Computed values

DFT-r2SCAN gives the point defect Au_Si in wurtzite-stannite Cu2MgSiSe4 (on 1 of 4 sublattice sites) a lattice constant a of 7.988 Å, a lattice constant b of 6.780 Å, a lattice constant c of 6.570 Å, a mean distance from the doped site to its 4 nearest neighbours of 2.541 Å and a change in volume per atom of 1.209 %.

In the lab, Ca4As2O (I4/mmm) shows a = 4.537 Å. DFT-r2SCAN gives anti-Ruddlesden–Popper Ca4As2O a lattice constant a of 4.547 Å, a lattice constant c of 15.41 Å, a density of 3.401 g/cm³, a mean distance to the nearest neighbour of 2.572 Å and a mean distance from As to its 9 nearest neighbours of 3.155 Å.

DFT-r2SCAN gives the point defect In_Sn (next to 1 Ge and 3 Sn) in SnGe2 [Cm, monoclinic] (on 1 of 12 sublattice sites) a lattice constant a of 15.82 Å, a lattice constant b of 4.151 Å, a lattice constant c of 10.11 Å, a mean distance from the doped site to its 4 nearest neighbours of 2.709 Å and a change in volume per atom of -0.320 %.

When Sb2Te3 (R-3m) is measured, a = 4.26 Å (rhombohedral tetradymite type). HSE06+D3 predicts that rhombohedral Sb2Te3 [R-3m] has a lattice constant a of 4.257 Å and a lattice constant c of 30.90 Å.